Computed values

Task: estimate the PBEsol result for Hg3Cd2ZnS3Te3 (space group Cm, monoclinic).
Answer: V/N 28.5 Å3/atom

As measured, Na3AuS2 (R-3c) has a = 7.623, c = 16.672 Å (single crystal, X-ray diffraction).
Q: What does PBEsol give for the sodium gold sulfide Na3AuS2 (space group R-3c, rhombohedral)?
A: The a is 7.613 Å and the length of lattice vector c is 16.50 Å.

Q: What does PBE give for ordered TaW0.5Mo0.5Si4 (010) (space group Cmm2, orthorhombic) (thickness t = 12.0 Å)?
A: The average nearest-neighbor distance is 2.563 Å, the geometric slab thickness excluding atomic radii is 10.46 Å and the minimum interatomic distance is 2.512 Å.

Task: estimate the PBEsol result for the (110) surface of YPtSb (space group F-43m) (13.9 Å film).
Answer: surface energy σ 1.31 J/m²

Task: estimate the PBE result for the (010) surface of TiRe intermetallic (space group Cmmm, orthorhombic) (thickness t = 4.6 Å).
Answer: mean density of states in a window of roughly ±0.2 eV centred on E_F 1.727 states/eV per atom

Q: What does PBEsol give for the (010) surface of TiMoPt2Ni2 intermetallic (space group Cm, monoclinic) (thickness t = 4.1 Å)?
A: The average nearest-neighbor distance is 2.457 Å, the geometric slab thickness excluding atomic radii is 2.761 Å and the minimum interatomic distance is 2.219 Å.

Task: estimate the LDA result for the (100) surface of TiSi (titanium monosilicide) (space group Cmmm, orthorhombic) (thickness t = 10.9 Å) (remark: doubtful: it includes the strain energy of another functional's geometry).
Answer: surface energy σ 1.99 J/m²

Task: estimate the PBEsol result for the (010) surface of zirconium platinum silicide ZrPtSi2 (space group Pmn21, orthorhombic) (thickness t = 11.5 Å).
Answer: average nearest-neighbor distance 2.510 Å, geometric slab thickness excluding atomic radii 10.21 Å and minimum interatomic distance 2.374 Å

Q: What does LDA give for a sheet of ordered In0.5Ga0.5S (space group P63mc, hexagonal) (2 ML) (remark: doubtful)?
A: The ionisation energy is 5.69 eV.

Task: estimate the PBE result for Mo3TiCN (010) (space group Imm2, orthorhombic) (thickness t = 6.4 Å).
Answer: mean density of states in a window of roughly ±0.2 eV centred on E_F 0.646 states/eV per atom

Task: estimate the PBE result for Ga2Al2N2AsP (space group P2) (remark: doubtful).
Answer: mean density of states in a window of roughly ±0.4 eV centred on E_F 0.089 states/eV per atom

Task: estimate the PBE result for a Ga atom occupying a Zn lattice site in ordered Mg0.5Zn0.5O (space group Cm, monoclinic) (-1.5% equibiaxial strain in (10-10) ∥ cubic {211}, replacing 1 in every 9) (remark: doubtful: it includes the strain energy of another functional's geometry).
Answer: energy of substitution 0.01 eV

Task: estimate the r²SCAN result for a neutral missing S atom (site 2 of 3) in ordered CdS0.875Se0.125 (space group Cmmm, orthorhombic) (32-site supercell).
Answer: average outward movement of the atoms coordinating the defect site 0.075 Å and greatest distance moved by any host atom 0.137 Å

Q: What does PBEsol give for a neutral N vacancy (site 2 of 6) in ScAl5N6 (space group Cm) (36-atom cell)?
A: The M_tot per cell is 0.998 μB and the maximum local spin moment is 0.179 μB.

Experimentally, WS2 (R3m) has an ionisation energy of 5.74 eV (film, 1 layer).
Task: estimate the r2SCAN+rVV10 result for a sheet of 2H-tungsten(IV) sulfide (space group P63/mmc, hexagonal) (3 ML).
Answer: ionisation energy 5.40 eV

Task: estimate the PBEsol+D3(BJ) result for hexagonal GaInO3 (10-10) (thickness t = 11.5 Å).
Answer: EA 5.10 eV

Measurements on undoped SnCs2Br3I3 (cubic, Fm-3m) find a band gap of 1.43 eV.
Task: estimate the PBE0 result for a Te atom occupying a Br lattice site (site 2 of 2) in SnCs2Br3I3 (space group Fmm2, orthorhombic) (on 1 of 12 sublattice sites).
Answer: computed largest eigenvalue gap in the neighborhood of the Fermi level 1.806 eV, computed HOMO-LUMO gap 1.806 eV, M_tot per cell 1 μB and maximum local spin moment 0.462 μB

Task: estimate the PBE+D3(BJ) result for a sheet of ordered In0.75Ga0.25Te (space group Pm, monoclinic) (1 monolayer).
Answer: directionally averaged hole effective mass (harmonic mean) 3.979 m_0

Q: What does PBEsol give for a sheet of zirconium tin sulfide ZrSnS4?
A: The computed largest eigenvalue gap in the neighborhood of the Fermi level is 0.233 eV and the computed HOMO-LUMO gap is 0.233 eV.

Task: estimate the r²SCAN result for V3Bi2 intermetallic (space group R-3m, rhombohedral).
Answer: formation energy from the elements 0.12 eV atom⁻¹

Q: What does PET-MAD-S 1.6 (machine-learned potential) give for Al5BN6 (space group P-62m, hexagonal) (remark: doubtful: it includes the strain energy of another functional's geometry)?
A: The alloy formation enthalpy from the P-6m2 parent compounds BN and AlN is 130.3 meV per atom.

Q: What does SevenNet-l3i5 (machine-learned potential) give for Pb substituting for Al in GaAlO3 (space group R3c) (1 in 8)?
A: The energy of substitution is 7.64 eV.

Q: What does r2SCAN+D3(BJ)-ATM give for ordered Si0.5Ge0.5O2 (space group P1, triclinic)?
A: The static relative permittivity is 3.8.

Task: estimate the r2SCAN+D3(BJ) result for the (11-20) surface of CsBrF6 (space group R-3) (11.9 Å film).
Answer: ionisation energy 8.42 eV

Q: What does HSE06 give for ordered Cd0.2Hg0.8S (100) (space group Imm2, orthorhombic) (thickness t = 8.3 Å)?
A: The EA is 4.50 eV.

Task: estimate the PBE+D3(BJ) result for the hafnium titanium sulfide Hf2TiS6 (space group C2/m, monoclinic).
Answer: formation energy from the elements -1.59 eV atom⁻¹

Task: estimate the PBEsol result for ordered Hf0.5Ti0.5Si2 (010) (space group Amm2, orthorhombic) (thickness t = 3.6 Å).
Answer: workfunction 4.46 eV

Q: What does PBEsol give for the (11-20) surface of Pb2CGe (space group R3m) (6.2 Å film)?
A: The mean density of states in a window of roughly ±0.2 eV centred on E_F is 0.367 states/eV per atom.

Task: estimate the PBE result for ordered PbTe0.25S0.75 (space group Pm-3m, cubic).
Answer: formation energy from the elements -0.44 eV atom⁻¹

Task: estimate the PBE result for the titanium platinum germanide TiPtGe2 (space group Pmc21, orthorhombic).
Answer: V/N 17.0 Å3/atom

Q: What does PET-OMat-S (machine-learned potential) give for the (110) surface of YSc4N5 (space group C2/m) (9.1 Å film)?
A: The surface energy σ is 2.29 J/m².

Task: estimate the r²SCAN result for the (0001) surface of WCoAl intermetallic (space group P3112, trigonal) (thickness t = 10.7 Å).
Answer: workfunction 4.59 eV